- Mn2SbAs [P-6m2]: r²SCAN volume 20 Å³ per atom
- Li2GeO3 [Cmc2_1]: r2SCAN+rVV10 volume 10 Å³ per atom [measured: volume 10.66 Å³/atom (diffraction)]
- Li2CuSb [F-43m]: r2SCAN+rVV10 volume 15 Å³ per atom
- ZnTe4Cl4 [I-4]: r2SCAN+D4 volume 33 Å³ per atom
- NaVN2 [R-3m]: r2SCAN+rVV10 volume 10 Å³ per atom
- ThIrGe [P-62m]: r²SCAN volume 21 Å³ per atom
- NaBeSnF7 [P2_1/c]: r2SCAN+rVV10 volume 16 Å³ per atom
- CdVO3Cl [Pnma]: r²SCAN volume 16 Å³ per atom